Simulation summary

| formula | symmetry | case | experiment | functional | remark | volume [Å³ per atom] |
|---|---|---|---|---|---|---|
| Ba2HgSOBr2 | Cm | - | - | HISS+SOC | - | 31.1 |
| BaLaAg₂Zn₂ | No. 164 | - | - | r²SCAN+SOC | - | 26.3 |
| Sr₂CdP₂ | No. 156 | - | - | GGA-PBEsol | - | 27.8 |
| GaAlSTeSe | No. 1 | - | - | DFT-LDA | - | 25.0 |
| Co₂Fe₇ | No. 162 | - | - | GGA-PBEsol | doubtful: the cells may be in different spin or electronic states, so their differences needn't come from the stated change | 9.9 |
| CdNbAu₂ | No. 123 | - | - | vdW-DF-C09 | - | 17.8 |
| Ni3AgAu2In6 | R-3 | - | - | PET-OMat-S (machine-learned potential) | - | 20.5 |
| Pb₄SnTe₅ | No. 12 | - | - | GFN1-xTB (tight binding) | - | 29.0 |
| SrCu₂O₂ | No. 141 | - | - | BEEF-vdW | - | 15.6 |
| In₂Ga₃AsBi₄ | No. 160 | - | - | GGA-PBEsol | - | 32.3 |
| Sr₂Ru₂NiIrAs₄ | No. 21 | -3.6% biaxial strain in the (010) plane | - | GGA-PBEsol | - | 18.6 |
| B2 NiMn | - | +4.5% uniaxial strain along [001] | unstrained NiMn (Pm-3m): volume = 13.23 Å³/atom (diffraction) | BLYP | - | 13.0 |
| SiO₂ | No. 182 | +1.6% uniaxial strain along [0001] | unstrained SiO2 (P3121): volume = 12.58 Å³/atom (diffraction) | Vashishta (force field) | - | 15.3 |
| Fr₂PdH₆ | No. 225 | at 4 GPa | - | PET-MAD-S 1.6 (machine-learned potential) | - | 18.6 |
| Ca₂PtRh₃ | No. 166 | - | - | GGA-PBEsol | - | 17.5 |
| Y₄As₃N | No. 221 | - | - | r2SCAN meta-GGA | - | 22.4 |